First-principles data

| Formula | Space group | Case | Theory | Volume [Å³/atom] | experiment |
|---|---|---|---|---|---|
| Cd2AsI | #187 | - | PET-OMat-S (machine-learned potential) | 28 | - |
| SiO2 | Cc | -3% uniaxial strain along [100] | non-SCC DFTB (tight binding) | 14 | unstrained SiO2 (Cc): volume 14.74 Å³/atom (diffraction) |